orthorhombic AgCu2Bi in Pmmn, #59
functional: N12
remark: doubtful: it relaxed to a cell whose proportions differ from the given one's by over 8%
volume per atom: 17 Å³/atom

tetragonal CaZn4 in I4/mmm, #139
functional: DFT-PBEsol
lowest Γ-point phonon frequency excluding acoustic modes (imaginary reported as negative): 80.32 1/cm

CsAcSeTe in R3m, -2.4% uniaxial strain along [0001], other dimensions held
functional: DFT-PBEsol
lowest Γ-point phonon frequency excluding acoustic modes (imaginary reported as negative): 53.05 1/cm

hexagonal Pd6GeSi2 in P-6, #174
functional: HISS+SOC
near-Fermi-level density of states (DOS, window half-width ≈ 0.2 eV): 0.159 states/eV per atom

chalcopyrite ZnSiAs2
functional: DFT-r2SCAN
lowest Γ-point phonon frequency excluding acoustic modes (imaginary reported as negative): 81.23 1/cm
average lattice thermal conductivity at 300 K: 21.80 W/m-K
basal-plane (⊥ c) lattice thermal conductivity at T = 300 K: 22.02 W/m-K
κL along the c axis at 300 K: 21.38 W/m-K
isotropic average of the lattice thermal conductivity tensor at 300 K in the absence of isotopic disorder: 22.70 W/m-K
measured: thermal conductivity = 14 W/(m K) (300 K), thermal conductivity = 0.14 W/(cm K) (300 K)

trigonal LaZrAu2Ge2 in P-3m1, #164
functional: DFT-r2SCAN
near-Fermi-level density of states (DOS, window half-width ≈ 0.2 eV): 0.678 states/eV per atom

cubic TiHfCr4 in F-43m, #216
functional: MACE-MPA-0 (machine-learned potential)
remark: without LO-TO splitting
ω_max(Γ): 336 1/cm

orthorhombic Lu2AlSi2 in Immm, #71
functional: DFT-HSE06
remark: without LO-TO splitting
ω_max(Γ): 392 1/cm

BaOsO3 in Pm-3m, at 12 GPa
functional: DFT-r2SCAN
lowest Γ-point phonon frequency excluding acoustic modes (imaginary reported as negative): 141.5 1/cm

trigonal Pb3Hg3Se5Te in P3m1, #156
functional: DFT-PBEsol
formation enthalpy: -0.2 eV/atom

rhombohedral B2NP in R3m, #160, +0.75% biaxial strain in the (0001) plane
functional: DFT-HSE06
computed minimum vertical band gap: 2.295 eV
ΔE vs. the undeformed cell: 1.682 meV atom⁻¹
mean biaxial stress (tension positive): 4.092 GPa

monoclinic Y3Sc2InN6 in P2/m, #10
functional: vdW-DF2
average electron effective mass: 0.30 m_0